Q: What does r²SCAN give for trilayer Ruddlesden–Popper Pr₄Ni₃O₁₀ (I4/mmm)?
A: The volume is 12 Å³/atom.

Q: What does r²SCAN give for triclinic Mn₃Ga₂O₈ (P1̄)?
A: The density is 5.04 g/cm³, the cohesive energy is 4.84 eV/atom and the states at Fermi level is 0.018 per eV per atom.

Q: What does r²SCAN give for rhombohedral ScRhS₃ (R3̄)?
A: The density is 4.13 g/cm³ and the cohesive energy is 5.03 eV/atom.

Q: What does r²SCAN give for tetragonal K₂PdBr₅ (P4/m)?
A: The volume is 33 Å³/atom.

Task: estimate the r2SCAN+U result for corundum-type Ti₂O₃ (no spin).
Answer: bulk modulus 215 GPa
Measurements on Ti2O3 (R-3c) find a bulk modulus of 208 GPa.

Task: estimate the r2SCAN+D4 result for ThTeI2 (C2/m).
Answer: magnetic moment 0.0 μB/atom

Task: estimate the DD-r2SCANH with spin-orbit coupling result for triclinic HfMoO₄(TeO₃) (P1̄).
Answer: excess of the least direct gap over the band gap by DD-r2SCANH 0.05 eV

Q: What does r²SCAN give for hexagonal PaPtGa (P6̄2m)?
A: The volume is 20 Å³/atom.

Q: What does PBE give for hexagonal ThPd₂Al₃ (P6/mmm) (no spin)?
A: The volume is 18 Å³/atom.

Task: estimate the r2SCAN+rVV10 result for Zr3MoO9 (P-3).
Answer: calculated least direct gap 4.47 eV

Q: What does PBE give for U9Si2C8 (I4/mmm)?
A: The magnetic moment is 0.1 μB/atom.

Task: estimate the r²SCAN result for tetragonal TlAlF₄ (P4/mmm).
Answer: volume 14 Å³/atom
When it is measured, the volume is 14.23 Å³/atom (diffraction).

Task: estimate the PBE0 result for tetragonal SrLa₂Ga₂O₇ (I4/mmm).
Answer: calculated band gap 5.4 eV

Task: estimate the PBE result for cubic BaEuCd₂ (Fm3̄m).
Answer: largest atomic moment 6.94 μB, magnetisation 0.00 T, size of the spin polarisation at Fermi level 0.0 % and lead of parallel spins over the best other order -15 meV per magnetic atom

Task: estimate the r²SCAN result for orthorhombic K₃OsN₃ (Cmcm).
Answer: calculated band gap 2.5 eV

Q: What does r²SCAN give for double perovskite La₂MgPtO₆?
A: The density is 7.89 g/cm³, the energy above competing phases is -61 meV/atom and the cohesive energy is 5.98 eV/atom.

Task: estimate the r²SCAN result for LaNiGe (Pnma).
Answer: magnetic moment 0.0 μB/atom

Q: What does DD-r2SCANH with spin-orbit coupling give for rhombohedral YPaO₄ (R3̄m)?
A: The calculated band gap is 5.4 eV.

Q: What does r²SCAN give for trigonal U₅ON₃ (P3m1)?
A: The volume is 15 Å³/atom.

Task: estimate the r²SCAN result for hexagonal Li₂AgB₂ (P6̄m2).
Answer: magnetic moment 0.0 μB/atom

Task: estimate the derived from the RPA on formation and cohesion (on PBEsol's orbitals) result for cubic LiCuZnGa (F4̄3m).
Answer: formation energy per Li atom by the RPA -0.91 eV

Q: What does r2SCAN+D4 give for triclinic (N₂H₄)(Se₆Br₄) (P1̄)?
A: The formation energy is -0.1 eV/atom.

Task: estimate the PBE result for orthorhombic Li₂CoCl₄ (Cmmm).
Answer: formation energy -1.3 eV/atom

Task: estimate the r2SCAN+rVV10 result for K2Mn2OSe2 (I4/mmm).
Answer: calculated band gap 1.5 eV